{"formula": "TaMo₃S₇Te", "sg": "Cm", "xc": "r2SCAN+D3(BJ)", "atomic volume [Å³/atom]": 19.2}
{"formula": "LiH₂N", "sg": "P-42₁m", "xc": "SCAN", "remark": "doubtful: it includes the strain energy of another functional's geometry", "relative total energy (I-4 phase taken as zero) [meV/atom]": 21.23}
{"formula": "Sc2GaAlO6", "sg": "P-6m2", "case": "at 12 GPa", "xc": "HSE06", "calculated E_g (direct) [eV]": 5.822}
{"formula": "Cu₄SnP₁₀", "sg": "R3m", "xc": "PBEsol", "remark": "doubtful: the gap is so narrow that the bands may be crossed or inverted", "calculated E_g (direct) [eV]": 0.721}
{"formula": "zinc-blende aluminum phosphide", "xc": "GFN1-xTB (tight binding)", "empirically estimated Vickers hardness [GPa]": 5.720, "v_L (polycrystal) [km/s]": 7.317, "transverse sound velocity v_t of the polycrystalline aggregate [km/s]": 4.114, "Debye temperature derived from elastic moduli [K]": 490.1, "observed": "Knoop hardness 500 kgf/mm² (zincblende), Debye temperature 687 K (300 K)"}
{"formula": "alpha-aluminum arsenate", "xc": "LDA", "calculated band gap [eV]": 3.90}
{"formula": "YScGaN₃", "sg": "P3m1", "xc": "r2SCAN+D3(BJ)", "Debye temperature derived from elastic moduli [K]": 569.6}
{"formula": "Ce₂Pt₂CdPb", "sg": "Cm", "xc": "PBE", "atomic volume [Å³/atom]": 24.8}
{"formula": "BaCaNb₂O₆", "sg": "Pmm2", "xc": "PBE", "DOS within ~0.2 eV of E_F [states/eV per atom]": 0.245}
{"formula": "LaLi2In", "sg": "Fm-3m", "case": "at 2 GPa", "xc": "PET-OMat-S (machine-learned potential)", "remark": "without LO-TO splitting", "top zone-centre optical mode [cm-1]": 324}
{"formula": "β-CdH₂O₂", "case": "uniaxial [11-20] strain of +4.5%", "xc": "r2SCAN+rVV10", "mean ε_trans [%]": -1.497}
{"formula": "body-centered cubic vanadium", "xc": "PET-OMat-S (machine-learned potential)", "v_L (polycrystal) [km/s]": 5.372, "transverse sound velocity v_t of the polycrystalline aggregate [km/s]": 1.371, "Debye temperature derived from elastic moduli [K]": 196.0, "observed": "longitudinal speed of sound 6015 m/s (bcc, polycrystal), transverse speed of sound 2.8 km/s (isotropic average of ultrasonic elastic constants of Katahara et al.), Debye temperature 390 K (bcc, mean value)"}
{"formula": "Pb2TiSnO6", "sg": "I4mm", "xc": "PBEsol", "remark": "without LO-TO splitting", "top zone-centre optical mode [cm-1]": 780}
{"formula": "CdHgZn₂S₄", "sg": "Cm", "xc": "MACE-MPA-0 (machine-learned potential)", "bulk modulus B_0 [GPa]": 57}
{"formula": "InAlO₃", "sg": "Imma", "case": "biaxially strained by -2% in the (010) plane", "xc": "PBE", "strain-induced change in total energy [meV/atom]": 11.14, "mean in-plane normal stress in the tension-positive convention [GPa]": -8.526}
{"formula": "Cs₂SnBrI₅", "sg": "I4mm", "case": "biaxially strained by +2.4% in the (001) plane", "xc": "PET-MAD-S 1.6 (machine-learned potential)", "atomic volume [Å³/atom]": 44.6}
{"formula": "zinc-blende silicon carbide", "xc": "GFN1-xTB (tight binding)", "E − E_WZ [meV/atom]": -40.90}
{"formula": "Ti3Se4", "sg": "C2/m", "case": "+1.5% shear strain between [001] and [010]", "xc": "PET-OMat-S (machine-learned potential)", "strain-induced change in total energy [meV/atom]": 0.525, "shear stress [GPa]": 0.583}
{"formula": "HfZrTi₂O₈", "sg": "C222", "xc": "WC", "remark": "doubtful: it includes the strain energy of another functional's geometry", "formation energy from the elements [eV per atom]": -3.30}
{"formula": "MnNiO₂", "sg": "I4₁/amd", "xc": "AM05", "DOS within ~0.2 eV of E_F [states/eV per atom]": 0.671, "spin polarisation near the Fermi level [%]": 0.83, "largest local spin magnetic moment μ_spin [Bohr magnetons]": 4.127}
{"formula": "C15 CaPd₂", "xc": "PBEsol", "lowest zone-centre optic mode frequency (negative when imaginary) [cm-1]": 72.54}
{"formula": "beryllium chloride", "sg": "P-3m1", "case": "uniaxial [1-100] strain of -0.8%", "xc": "WC", "calculated E_g (direct) [eV]": 6.186}
{"formula": "HfCoPdSi₂", "sg": "I-4m2", "xc": "TPSS", "DOS at E_F [states/eV per atom]": 0.595}
{"formula": "WSSe", "case": "2D form, biaxial in-plane strain ε = +0.8%", "xc": "r2SCAN", "remark": "doubtful", "VBM depth below vacuum [eV]": 5.95}